formula; space group; system; measured; theory; computed band-gap energy [eV]
WVS2Te2; P3m1; -; -; r2SCAN+rVV10; 0.0
Mg2SbSe2; P6_3/mmc; -; -; r2SCAN+D3(BJ); 0.0
BaTiO3; Amm2; +2.4% biaxial strain in the (100) plane, other dimensions held; unstrained BaTiO3 (perovskite, P4mm): band gap = 3.3 eV (approximate); GW (G₀W₀@PBEsol); 4.4
CdZn2Te3; C222_1; -; -; GLLB-SC; 1.7
GaAlO3; R-3c; under 2.5 GPa; GaAlO3 (alloy, R-3c): band gap = 6.45 eV (film, XPS energy-loss onset); HSEsol; 4.8
fluorite-type magnesium fluoride; -; -; MgF2 (P42/mnm): optical gap = 11.8 eV (single crystal, approximate one-photon absorption edge); GW (G₀W₀@PBE); 10.4
ordered TlCl0.5I0.5; Amm2; -; -; HSE06@PBE; 2.1
Hf2ZrS5Se; P3m1; +0.75% biaxial strain parallel to (0001); -; r2SCAN+D3(BJ); 0.9